ScYAl<sub>2</sub>N<sub>4</sub> (P2/m); DFT (PBEsol); volume per atom: 10.5 Å³ per atom
ScIn<sub>2</sub>N<sub>3</sub> (P3m1); PET-MAD-S 1.6 (machine-learned potential); volume per atom: 15.3 Å³ per atom
In<sub>2</sub>Te (R-3m); hybrid DFT (HSE06); volume per atom: 32.1 Å³ per atom
MgLaGa<sub>2</sub> (P4/mmm); optB88-vdW; volume per atom: 23.8 Å³ per atom
YHOSe (P2<sub>1</sub>/m), -1.5% biaxial strain in the (001) plane; MACE-MPA-0+D3(BJ) (machine-learned potential); volume per atom: 16.2 Å³ per atom
Hg<sub>2</sub>Zn<sub>3</sub>SSe<sub>4</sub> (R3m), +2.4% biaxial strain in the (11-20) plane; Stillinger-Weber (force field); volume per atom: 24.9 Å³ per atom
Ti<sub>3</sub>SnO<sub>8</sub> (C222); DFT (PBEsol); volume per atom: 12.0 Å³ per atom
HgAlTlSnBr<sub>4</sub> (Cm); DFT (PBEsol); volume per atom: 30.3 Å³ per atom
Cs2ThBr5I (I4mm), +0.8% uniaxial strain along [100]; PBE0; volume per atom: 44.2 Å³ per atom
InNbO<sub>3</sub> (P4mm); hybrid DFT (HSE06); volume per atom: 16.6 Å³ per atom
YTiZr (P3m1); SevenNet-l3i5 (machine-learned potential); volume per atom: 24.4 Å³ per atom
L21 ScCo<sub>2</sub>Sn, +3% biaxial strain in the (001) plane; MS1 (remark: doubtful); volume per atom: 15.6 Å³ per atom [expt.: unstrained ScCo2Sn (Fm-3m): volume = 14.81 Å³/atom (diffraction)]
YTiN<sub>2</sub> (R-3m); PET-MAD-S 1.6 (machine-learned potential); volume per atom: 11.8 Å³ per atom
TiIrZnAl (F-43m); MS0; volume per atom: 14.2 Å³ per atom
AuAlS<sub>2</sub> (I-42d); r2SCAN+D3(BJ); volume per atom: 20.5 Å³ per atom
Sr<sub>2</sub>AuP (R-3m); hybrid DFT (HSE06); volume per atom: 32.2 Å³ per atom
Ga<sub>4</sub>NP<sub>2</sub>As (R3m); AM05; volume per atom: 18.5 Å³ per atom
LaNb<sub>2</sub>Ru<sub>3</sub> (P4/mmm); PET-OMat-S (machine-learned potential); volume per atom: 18.3 Å³ per atom
ScLa<sub>2</sub>Y (I-4m2); PET-MAD-S 1.6 (machine-learned potential); volume per atom: 32.7 Å³ per atom
MgNi (R-3m); DFT (PBEsol); volume per atom: 14.2 Å³ per atom
Zr<sub>2</sub>PdAu (P4/mmm); MS-PBEl; volume per atom: 18.8 Å³ per atom
CaMg<sub>3</sub>Si<sub>2</sub> (Pn-3m); DFT (PBEsol); volume per atom: 23.5 Å³ per atom
Cr2Rh (Fd-3m); DFT (PBEsol); volume per atom: 12.0 Å³ per atom
ordered Ga<sub>0.75</sub>Al<sub>0.25</sub>P (P-4m2), +0.75% biaxial strain in the (001) plane; BEEF-vdW; volume per atom: 21.1 Å³ per atom
Na<sub>2</sub>CaGeCl<sub>6</sub> (R3); PET-OMAD-S (machine-learned potential); volume per atom: 25.4 Å³ per atom
aluminum oxide (Pbcn); hybrid DFT (HSE06); volume per atom: 8.3 Å³ per atom [expt.: Al2O3 (R-3c): volume = 8.50 Å³/atom (diffraction)]
scrutinyite-type tin dioxide; HISS; volume per atom: 11.6 Å³ per atom [expt.: SnO2 (P42/mnm): volume = 11.91 Å³/atom (diffraction)]
ScAg<sub>2</sub>Si<sub>2</sub> (I4/mmm); SevenNet-l3i5 (machine-learned potential); volume per atom: 17.9 Å³ per atom
ordered GeAs<sub>0.25</sub>P<sub>0.75</sub> (I4mm); hybrid DFT (HSE06); volume per atom: 18.3 Å³ per atom
Sc<sub>3</sub>Tl<sub>2</sub>InTe<sub>6</sub> (C2/m); MS0; volume per atom: 31.4 Å³ per atom
Ge2SnS2Te (P3m1); DFT (LDA); volume per atom: 22.2 Å³ per atom
AlB<sub>2</sub>N<sub>3</sub> (P3m1); r2SCAN0; volume per atom: 7.3 Å³ per atom